compound  space group  experiment  functional  remark  result
wolframite-type ScNbO4  P2/c  -  DFT (r2SCAN)  -  Debye average elastic wave velocity (v_m) 4.20 km/s; maximum speed of sound in any direction 8.53 km/s; speed of the slowest acoustic mode in its slowest direction 2.83 km/s; longitudinal acoustic impedance of the polycrystalline aggregate 36.1 MRayl; minimum lattice thermal conductivity at room temperature (Cahill model) 1.28 W/m·K
huanzalaite (magnesium tungstate)  -  bulk modulus 144 GPa (single crystal, high-pressure single-crystal diffraction of Macavei and Schulz)  r²SCAN+U  -  bulk modulus K 151 GPa
CaMg6Y(001) surface  Amm2  -  DFT (r2SCAN)  -  specific surface energy 0.79 J/m2
CuMo17N36  R3m  -  DFT (r2SCAN)  the magnetic order is undecided  net magnetic moment μ 0.02 μB/atom